First-principles data

Formula  Symmetry  Case  Theory  Remark  Result  lab value
N1 Ti1  -  +1% [001] uniaxial strain  MEAM (force field)  -  energy difference ΔE with respect to the unstrained lattice 1.737 meV/atom; uniaxial tensile stress (negative in compression) 5.755 GPa  -
Bi4 S3 Se3  -  sheet  PBEsol+D3  -  electron affinity (EA) 5.49 eV  -
tetragonal Bi2 Ga4 P1 Sb1  I-42m, No. 121  P = 2 GPa  GGA-PBEsol  -  a 5.960 Å; cell parameter along the c axis 11.98 Å; density 6.633 g/cm³; ⟨d_NN⟩ 2.480 Å; shortest Bi nearest-neighbour distance 2.666 Å; distance from Bi to its farthest first-shell neighbor 2.666 Å  -
trigonal Cd1 Mg1 O6 Zn4  P3m1, No. 156  -  GGA-PBE  -  formation energy from the elements -1.55 eV atom⁻¹  -
trigonal Ga1 In3 S1 Se3  P3m1, No. 156  -  r2SCAN+D3(BJ)  -  cell volume per atom 27.5 Å^3/atom  -
LiInIr4O8  F-43m  -2% biaxial strain in the (001) plane  GGA-PBE  -  cell volume per atom 12.4 Å^3/atom  -
monoclinic Mg6 S1 Te5  Cm, No. 8  -  PET-OMat-S (machine-learned potential)  -  formation energy from the elements -0.95 eV atom⁻¹  -
rhombohedral Ga1 In1 Se2  R3m, No. 160  -  PET-OMAD-S+D3(BJ) (machine-learned potential)  -  shear modulus (VRH average) 20.16 GPa; polycrystalline Young's modulus (Hill) 50.93 GPa; elastic tensor component C11 80.46 GPa; elastic tensor component C12 28.66 GPa; elastic tensor component C13 16.22 GPa; elastic tensor component C33 51.23 GPa  -
GaAlBi2  P-4m2  -  GGA-PBE  -  cell volume per atom 33.4 Å^3/atom  -
chalcopyrite ZnGeAs2  I-42d  +0.5% uniaxial strain along [001]  PBE+D3(BJ)  -  cell volume per atom 22.6 Å^3/atom  unstrained ZnGeAs2 (I-42d): volume = 22.40 Å³/atom (diffraction)
Ba2P  R-3m  -  DFT-LDA  -  electronic density of states near the Fermi level (within about 0.2 eV) 0.668 states/eV per atom; Fermi-surface average of v_F 2.885 10⁵ m/s; shear modulus (VRH average) 4.68 GPa; polycrystalline Young's modulus (Hill) 13.09 GPa; elastic tensor component C11 35.34 GPa; elastic tensor component C12 17.95 GPa  -
stishovite (SiO₂)  -  -  rSCAN  doubtful: it includes the strain energy of another functional's geometry  energy relative to the P41212 phase 114.6 meV/atom  -
InGaAl4As6  C222  +1.2% biaxial strain in the (001) plane  GGA-PBEsol  -  CBM effective mass 0.07 m₀  -
trigonal C1 Pt1 Si1 Sn1  P3m1, No. 156  P = 12 GPa  r2SCAN meta-GGA  -  electronic density of states near the Fermi level (within about 0.2 eV) 0.240 states/eV per atom  -
HfZrN2  P-6m2  -  GGA-PBEsol  -  a 3.145 Å; cell parameter along the c axis 5.416 Å; density 10.66 g/cm³; ⟨d_NN⟩ 2.260 Å  -
tetragonal Mo1 O6 W1  P4/n, No. 85  -1.5% [100] uniaxial strain  GGA-PBE  -  cell volume per atom 14.0 Å^3/atom  -
omeiite (OsAs₂)  -  -  DFT-LDA  -  theoretical E_g^dir 0.916 eV  -
CuAu-ordered Ga₂PAs  P-4m2, No. 115  -  GGA-PBEsol  -  theoretical energy gap 1.05 eV  Ga2PAs (alloy, F-43m): band gap = 2.0 eV (300 K)
hcp Pt  -  -  GGA-PBE  -  Fermi-surface average of v_F 3.635 10⁵ m/s; ΔE vs. FCC 55.32 meV/atom  -
orthorhombic Ag1 Al1  Pmmn, No. 59  (010)-plane biaxial strain: -1.2%  GGA-PBE  -  distance from Ag to its farthest first-shell neighbor 3.062 Å; strain along the (010) plane normal 1.317 %  -
monoclinic B6 N5 P1  Cm, No. 8  (010)-plane biaxial strain: -2%  r2SCAN+D3(BJ)-ATM  -  orientationally averaged effective hole mass (harmonic average) 0.348 m₀; energy difference ΔE with respect to the unstrained lattice 15.21 meV/atom; average in-plane stress (σ_xx + σ_yy)/2 (tensile > 0) -18.65 GPa  -
hexagonal B1 Ba1 F2 In1 O3  P-62c, No. 190  -  PBE+D3(BJ)  doubtful; without LO-TO splitting  highest optical phonon frequency at Γ 1247 cm⁻¹  -
B2 CdY  Pm-3m, No. 221  -  r2SCAN meta-GGA  -  electronic density of states near the Fermi level (within about 0.2 eV) 0.855 states/eV per atom; Fermi-surface average of v_F 4.292 10⁵ m/s  -
monoclinic Cd1 Fe4 O7  C2/c, No. 15  -  PBE+U  -  formation energy from the elements -1.61 eV atom⁻¹  -